First-principles data

| crystal | symmetry | system | theory | result | lab value |
|---|---|---|---|---|---|
| trigonal La4Te3I2 | P-3m1 | - | vdW-DF3-opt2 | calculated energy gap 0.0 eV | - |
| SrPd5Si3 | Cmcm | - | DFT (LDA) | net spin moment 0.0 μB/atom | - |
| tetragonal La3MnO3NTe | P4/nmm | - | DFT-r2SCAN | maximum magnetic moment on an individual atom 2.61 μ_B; saturation magnetisation μ_0M_s 0.00 T; absolute value of the spin polarization at EF 0.0 %; energy change from FM to the most stable non-FM ordering -111 meV per magnetic atom | - |
| cubic K2NaWF6 | Fm-3m | - | DFT-HSE06 | calculated minimum vertical gap between the valence and conduction bands 3.13 eV | - |
| monoclinic RbCoF4 | P21/c | - | r2SCAN+U fit to orders, Monte Carlo | T_N (fit to magnetic configurations) 176 K | - |
| tetragonal Th6Bi2Sb | I4/mmm | - | r2SCAN+rVV10, from the Fermi surface | average plasma frequency ωp 3.94 eV | - |
| rhombohedral PH2Cl2 | R3m | - | r2SCAN+D4 | net spin moment 0.0 μB/atom | - |
| Na10Hg2S7 | C2 | - | DFT-r2SCAN | net spin moment 0.0 μB/atom | - |
| beta-cristobalite silicon dioxide | Fd-3m | - | DFT-HSE06 | calculated minimum vertical gap between the valence and conduction bands 7.17 eV; calculated density 1.97 g/cc; signed distance to the hull of all other phases (positive above) 12 meV/atom | density = 2.2 g/cm³ (β-cristobalite (high), high-temperature phase); SiO2 (P42/mnm): optical gap = 8.75 eV (single crystal, 290 K, optical absorption threshold) |
| PdSeS | P21/c | - | vdW-DF3-opt2 | exfoliation energy normalised by in-plane area 27.3 meV/Å² | - |
| monoclinic Li3Mo5N8 | P2/m | no spin | DFT-r2SCAN | formation enthalpy -0.7 eV/atom | - |
| NbI2Br2 | C2/m | - | DFT-HSE06 | calculated minimum vertical gap between the valence and conduction bands 0.71 eV | - |